Calculated properties

Formula	Symmetry	System	Functional	Volume [Å³ per atom]	observed
HfCo2Al	P4/mmm	-	MACE-MPA-0 (machine-learned potential)	13.6	-
Ta4N5	I4/m	-3% biaxial strain in the (100) plane	DFT-r2SCAN	10.8	-
Sc2NiGa2	Amm2	-	DFT-r2SCAN	17.1	-
Sr2CdGeN	P21/m	-2% biaxial strain in the (001) plane	PET-MAD-S 1.6 (machine-learned potential)	24.4	-
NiV2Si2	P4/mbm	-	SevenNet-0 (machine-learned potential)	12.6	-
CsMg2Ca2As3	Pmmm	-	DFT-PBEsol	30.6	-
LaSc3O6	Imm2	biaxially strained by -0.5% in the (010) plane	SevenNet-0+D3(BJ) (machine-learned potential)	12.4	-
Li2HfF6 (lithium hexafluorohafnate)	P-31m	under 9 GPa	r2SCAN+SOC	9.8	Li2HfF6 (P-31m) at ambient pressure: volume = 11.06 Å³/atom (293 K, diffraction)